{"formula": "monoclinic In5AlP2As4", "sg": "Pm", "case": "ε_biax = -0.8% in the (001) plane", "xc": "PET-MAD-S 1.6 (machine-learned potential)", "V/N [Å³/atom]": 26.2}
{"formula": "tetragonal Sn5ZnO6", "sg": "P4mm", "xc": "r2SCAN+D3(BJ)", "V/N [Å³/atom]": 17.2}
{"formula": "monoclinic Hf2NbTi3C6", "sg": "C2/m", "case": "ε_biax = -2.4% in the (001) plane", "xc": "r2SCAN", "V/N [Å³/atom]": 10.7}
{"formula": "CaSnO2Se", "sg": "Amm2", "case": "at 10 GPa", "xc": "vdW-DF-cx", "V/N [Å³/atom]": 16.3}
{"formula": "Ca2TiNbO6", "sg": "P4/mmm", "xc": "PBE", "V/N [Å³/atom]": 12.4}
{"formula": "cubic Zn2PbO4", "sg": "Fd-3m", "xc": "SevenNet-0+D3(BJ) (machine-learned potential)", "V/N [Å³/atom]": 12.6}
{"formula": "thenardite (Na2SO4)", "sg": "Fddd", "case": "+1.5% biaxial strain in the (001) plane", "xc": "PBEsol", "V/N [Å³/atom]": 13.0, "measured": "unstrained Na2SO4 (Fddd): volume 12.67 Å³/atom (diffraction)"}
{"formula": "trigonal Pt5S7Se3", "sg": "P3m1", "case": "20% unlike-species pairs, P3m1 ordering", "xc": "rev-vdW-DF2", "V/N [Å³/atom]": 18.9}
{"formula": "GaAlAs2", "sg": "P3m1", "xc": "SevenNet-l3i5+D3(BJ) (machine-learned potential)", "V/N [Å³/atom]": 22.9}
{"formula": "trigonal Sn3SiGe4", "sg": "P3m1", "case": "ε_biax = +1% in the (0001) plane", "xc": "PET-MAD-S 1.6 (machine-learned potential)", "V/N [Å³/atom]": 27.6}
{"formula": "hexagonal Ca3CrN3", "sg": "P63/m", "case": "at 5 GPa", "xc": "PBE", "V/N [Å³/atom]": 15.5, "measured": "Ca3CrN3 (Cmcm) at ambient pressure: volume 15.72 Å³/atom (diffraction)"}
{"formula": "hexagonal boron arsenide", "sg": "P63/mmc", "xc": "GFN1-xTB (tight binding)", "V/N [Å³/atom]": 17.1, "measured": "BAs (F-43m): volume 13.63 Å³/atom (diffraction)"}
{"formula": "tetragonal CePt2Si2", "sg": "P4/nmm", "xc": "MACE-MPA-0 (machine-learned potential)", "V/N [Å³/atom]": 17.9}
{"formula": "hexagonal CoTiSn", "sg": "P63/mmc", "xc": "PBE", "V/N [Å³/atom]": 15.7, "measured": "CoTiSn (F-43m): volume 17.97 Å³/atom (diffraction)"}
{"formula": "monoclinic Co2PtNiSi4", "sg": "Pm", "case": "ε_biax = +1% in the (010) plane", "xc": "GFN1-xTB (tight binding)", "remark": "doubtful: it relaxed to a cell whose proportions differ from the given one's by over 8%", "V/N [Å³/atom]": 13.5}
{"formula": "Ti5Nb", "sg": "Pmm2", "case": "-1% biaxial strain in the (001) plane", "xc": "PBEsol", "V/N [Å³/atom]": 16.5}
{"formula": "rhombohedral GaAl7P8", "sg": "R3m", "xc": "PBEsol", "V/N [Å³/atom]": 20.4}
{"formula": "rhombohedral PbSiAs2", "sg": "R3m", "case": "ε_biax = -0.75% in the (0001) plane", "xc": "MACE-MPA-0+D3(BJ) (machine-learned potential)", "V/N [Å³/atom]": 26.9}
{"formula": "tetragonal Hg2STe", "sg": "P-4m2", "case": "ε_biax = +1% in the (001) plane", "xc": "r2SCAN", "V/N [Å³/atom]": 30.7}
{"formula": "monoclinic B5NP4", "sg": "Cm", "case": "-1% strain applied along the [010] axis", "xc": "PBEsol", "V/N [Å³/atom]": 10.2}
{"formula": "orthorhombic Pb2HfSnO6", "sg": "Pmm2", "case": "ε_biax = +1% in the (010) plane", "xc": "r2SCAN", "V/N [Å³/atom]": 14.2}
{"formula": "trigonal Ta2N3", "sg": "P-3m1", "xc": "PBEsol", "V/N [Å³/atom]": 10.2}
{"formula": "orthorhombic NiMn", "sg": "Amm2", "case": "at 10 GPa", "xc": "SevenNet-l3i5 (machine-learned potential)", "V/N [Å³/atom]": 10.4, "measured": "NiMn (P4/mmm) at ambient pressure: volume 11.89 Å³/atom (diffraction)"}
{"formula": "monoclinic Ag5CuSn2", "sg": "P21/m", "case": "+2.4% strain applied along the [001] axis", "xc": "PET-OMat-S (machine-learned potential)", "V/N [Å³/atom]": 18.8}